DFT results

When TaGe2 (P6222) is measured, the volume is 15.79 Å³/atom (diffraction). According to r2SCAN, C40 tantalum digermanide has a volume per atom of 16 Å³/atom.

At the r2SCAN level, VRuO4 in Cmmm shows a volume per atom of 10 Å³/atom.